{"compound": "GaSnTe2", "space_group": "P4/mmm", "system": "(110) surface, 15.2 Å film", "method": "DFT-r2SCAN", "work function [eV]": 4.7}
{"compound": "α-MoSi2", "space_group": "I4/mmm, no. 139", "system": "neutral vacant Si site (VSi), 27-atom supercell", "method": "DFT (LDA)", "density of states within about 0.4 eV of the Fermi level [states/eV per atom]": 0.370}
{"compound": "N2NbZr", "space_group": "P-6m2, no. 187", "system": "S dopant on a N site (SN), 1/18 substitution", "method": "DFT-r2SCAN", "density of states within about 0.4 eV of the Fermi level [states/eV per atom]": 0.375}
{"compound": "BiK3O3", "space_group": "P213, no. 198", "system": "As dopant on a Bi site (AsBi), 1/4 substitution", "method": "DFT-PBEsol", "calculated widest gap near the Fermi level [eV]": 2.713, "calculated gap between filled and empty levels [eV]": 2.713}
{"compound": "CdMgTe2", "space_group": "P3m1", "system": "(11-20) surface, 11.4 Å film", "method": "PET-MAD-S 1.6 (machine-learned potential)", "surface energy [J/m²]": 0.3}
{"compound": "AgSbTe2", "space_group": "R-3m", "system": "Mg substituting for Ag, 1 in 7", "method": "DFT-r2SCAN", "density of states within about 0.4 eV of the Fermi level [states/eV per atom]": 0.185}
{"compound": "CdHgTe2", "space_group": "R3m", "system": "In substituting for Cd, 14.3% In", "method": "DFT-PBEsol", "remark": "doubtful", "lattice constant a [Å]": 4.623, "lattice constant c [Å]": 22.58}
{"compound": "ferroelectric orthorhombic O2Zr(100) surface", "system": "d_slab = 7.9 Å", "method": "DFT-PBEsol", "calculated band gap [eV]": 3.6, "experiment": "bulk O2Zr (phase not stated): band gap 5.8 eV (indirect)"}
{"compound": "Ga3InO6", "space_group": "Cm, no. 8", "system": "neutral vacant O site (VO) (site 1 of 6), 30-atom host supercell, chemical potentials taken from the elemental phases", "method": "DFT-r2SCAN", "formation energy [eV]": 4.6}
{"compound": "C49 HfSi2(001) surface", "system": "d_slab = 9.1 Å", "method": "MACE-MPA-0 (machine-learned potential)", "surface energy [J/m²]": 1.8}
{"compound": "Cd4SSeTe2", "space_group": "Pm, no. 6", "method": "DFT-HSE06", "calculated band gap [eV]": 1.0}
{"compound": "GaAl3As3Sb", "space_group": "Cm", "system": "(010) surface, 8.1 Å film", "method": "PBE+D3(BJ)", "remark": "doubtful: it includes the strain energy of another functional's geometry", "surface energy [J/m²]": 0.9}
{"compound": "AlAs3Ga2", "space_group": "Cm, no. 8", "system": "S dopant on an As site (SAs) (site 5 of 6), 8.33% S doping", "method": "DFT-PBEsol", "calculated widest gap near the Fermi level [eV]": 0.415, "calculated gap between filled and empty levels [eV]": 0.000}
{"compound": "Mn2O7V2", "space_group": "C2/m, no. 12", "system": "Ru dopant on a vanadium site (Ru_V), 1/6 substitution", "method": "DFT-PBEsol", "net spin moment of the cell [μB]": 29, "largest spin moment on one atom [μB]": 3.668}
{"compound": "SSe", "space_group": "P2, no. 3", "system": "neutral vacant S site (VS) (next to 2 Se), 24-atom cell, Se-rich growth conditions", "method": "TPSS", "remark": "doubtful: it includes the strain energy of another functional's geometry", "formation energy [eV]": 0.9}
{"compound": "Mg2BeZn2S5", "space_group": "R3m", "system": "Cl substituting for S (next to 1 Be and 3 Zn), 1 in 20", "method": "DFT-r2SCAN", "remark": "doubtful: it includes the strain energy of another functional's geometry", "substitution energy [eV]": 2.3}
{"compound": "Ca6Ge2OS", "space_group": "Fm-3m, no. 225", "method": "DFT (LDA)", "formation energy [eV per atom]": -1.4}
{"compound": "SSc", "space_group": "Immm, no. 71", "method": "DFT-PBE", "volume [Å³ per atom]": 18, "experiment": "SSc (Fm-3m): volume 17.23 Å³/atom (diffraction)"}
{"compound": "rock-salt LiCl", "space_group": "Fm-3m", "system": "(001) surface, 10.1 Å film", "method": "PBE+D3(BJ)", "electron affinity [eV]": 0.5}
{"compound": "Ga5InP6", "space_group": "P1, no. 1", "system": "neutral vacant P site (VP) (site 5 of 6), 24-atom host supercell, chemical potentials taken from the elemental phases", "method": "rSCAN", "remark": "doubtful: it includes the strain energy of another functional's geometry", "formation energy [eV]": 2.9}
{"compound": "Cd4HgTe5", "space_group": "R3m", "method": "DFT-PBEsol", "shear modulus (Hill average) [GPa]": 14.09, "Young's modulus (Hill average) [GPa]": 37.99, "elastic constant C11 [GPa]": 64.55, "elastic constant C12 [GPa]": 32.30, "elastic constant C13 [GPa]": 28.33}
{"compound": "Pb2SSe(100) surface", "space_group": "P4/nmm, no. 129", "system": "d_slab = 8.6 Å", "method": "DFT (LDA)", "remark": "doubtful: it includes the strain energy of another functional's geometry", "surface energy [J/m²]": 0.4}
{"compound": "AsNb2P(010) surface", "space_group": "Imm2, no. 44", "system": "d_slab = 3.4 Å", "method": "DFT-PBE", "remark": "doubtful: the gap is so narrow that the bands may be crossed or inverted", "calculated band gap [eV]": 0.1}
{"compound": "Au(110) surface", "system": "d_slab = 13.0 Å", "method": "DFT-PBEsol", "mean distance to the nearest neighbour [Å]": 2.820, "distance between the film's outermost nuclei [Å]": 11.31, "shortest distance between two atoms [Å]": 2.798}